Simulation summary

## orthorhombic Pb2Si2GeC3 in Amm2, orthorhombic
r2SCAN results
electronic density of states near the Fermi level (within about 0.4 eV): 0.291 states/eV per atom

## tetragonal Zr2PtGa2 in P4/mbm, tetragonal, (100) slab, slab thickness = 13.0 Å
PBEsol results
work function Φ: 3.7 eV

## hexagonal MoNi5 in P-62m, hexagonal, vanadium-on-molybdenum substitution, 1 in every 6 substituted
r2SCAN results
unit-cell parameter a: 4.354 angstrom
c lattice constant: 4.056 angstrom
average distance from the dopant site to its 12 nearest neighbors: 2.499 angstrom
ΔV/V (per-atom volumes): -0.683 %

## cubic ZnO2, (110) slab, slab thickness = 3.4 Å
HSE06 results
calculated band gap: 3.5 eV
experiment: ZnO2 (Pa-3): band gap 4.6 eV (nanostructure, optical absorption)

## cubic Cr4AlTe8 in F-43m, cubic, neutral chromium vacancy (V_Cr), 26-atom supercell
HISS results
total spin moment per cell: 16.9 μ_B
highest spin moment of any atom: 3.499 μ_B

## monoclinic KAgCl3 in C2/c, monoclinic
HSE06 results
calculated largest energy gap near the Fermi level: 3.287 eV
calculated energy gap between occupied and unoccupied states: 0.000 eV

## tetragonal SrTe3 in P-42_1m, tetragonal
PBEsol results
conduction-band effective mass: 0.18 m₀

## monoclinic Hf3ZrC3N in Cm, monoclinic
HSE06 results
electronic density of states near the Fermi level (within about 0.4 eV): 0.128 states/eV per atom

## trigonal InGa5S6 in P3m1, trigonal, lead-on-indium substitution (Pb_In), 1 in every 4 substituted
MS-B86bl results
remark: doubtful: the moment doesn't fit the electron count, so bands are partly filled on this k-mesh
calculated largest energy gap near the Fermi level: 0.518 eV
calculated energy gap between occupied and unoccupied states: 0.000 eV

## tetragonal TiMnAl2 in P4/mmm, tetragonal, (110) slab, slab thickness = 3.9 Å
PBEsol+SOC results
electronic density of states near the Fermi level (within about 0.2 eV): 1.272 states/eV per atom
highest spin moment of any atom: 3.420 μ_B
largest magnitude of the atomic orbital moment μL: 0.021 μ_B

## monoclinic BaH2At in Cm, monoclinic, tellurium-on-astatine substitution (Te_At) (22-fold site), 1 in every 8 substituted
optB86b-vdW results
remark: doubtful: it includes the strain energy of another functional's geometry
energy of substitution: 1.7 eV

## monoclinic Sc7TiMo2Al6 in C2, monoclinic
PET-OMAD-S (machine-learned potential) results
Hill shear modulus: 42.90 GPa
modulus of elasticity (Hill average): 110.5 GPa
maximum zone-centre vibrational frequency of the computational cell: 337.9 1/cm
alloy formation enthalpy from the I4/mmm parent compounds Sc4MoAl3 and Ti4MoAl3: -1.801 meV per atom
isotropic Poisson ratio (VRH): 0.288
polycrystalline longitudinal sound velocity: 5.936 km s⁻¹

## rhombohedral CaHfO3 in R-3, rhombohedral, (11-20) slab, slab thickness = 5.5 Å
r2SCAN results
ionization potential (IP): 6.2 eV

## monoclinic YbFeGe in C2/m, monoclinic, (010) slab, slab thickness = 4.1 Å
PBEsol results
magnetic moment: 0.6 μB/atom

## monoclinic ordered Cd0.5Mg0.375Zn0.125S0.25Te0.75 in Cm, monoclinic
HSE06 results
calculated band gap: 1.8 eV

## orthorhombic ordered MgTe0.75S0.25 in Amm2, orthorhombic
LDA (VWN) results
remark: doubtful: it includes the strain energy of another functional's geometry
alloy formation enthalpy from the P42/mnm parent compounds MgTe and MgS: 31.45 meV per atom

## rhombohedral Y2Co3Ge in R-3m, rhombohedral, neutral interstitial carbon (C_i), 24-atom supercell
LDA results
remark: doubtful: the cells may be in different spin or electronic states, so their differences needn't come from the stated change
electronic density of states near the Fermi level (within about 0.4 eV): 0.972 states/eV per atom

## tetragonal LaIrSbO in P4/nmm, tetragonal, (101) slab, slab thickness = 7.6 Å
LDA results
electronic density of states near the Fermi level (within about 0.2 eV): 0.227 states/eV per atom

## tetragonal Hf2TaAu in P4/mmm, tetragonal, neutral tantalum vacancy (V_Ta), 32-atom supercell
r2SCAN+rVV10+SOC results
electronic density of states near the Fermi level (within about 0.4 eV): 0.838 states/eV per atom

## monoclinic HfVSnS6 in Cm, monoclinic, 2D form, 1 ML
HSEsol results
ionization potential (IP): 6.9 eV

## CaPdO3 in Cmcm, neutral Pd-on-Ca antisite, 30-atom cell, from the pure elements
r2SCAN results
formation energy E_f: 7.0 eV

## tetragonal CaZnSi2N4 in I-4, tetragonal
PBEsol results
unit-cell parameter a: 4.844 angstrom
c lattice constant: 7.635 angstrom
crystal density: 4.035 g/cm^3
mean nearest-neighbour distance: 1.865 angstrom
average nearest-neighbor distance around Si (CN = 4): 1.753 angstrom

## hexagonal V2ZnN in P6_3/mmc, hexagonal
PBEsol results
electronic density of states near the Fermi level (within about 0.4 eV): 0.653 states/eV per atom

## YSc2Te4, film, in (001) orientation,, thickness t ≈ 13 Å (ordered-cell indices), S substitution at the outermost Te sites
v2-sregTM results
electronic density of states near the Fermi level (within about 0.2 eV): 0.580 states/eV per atom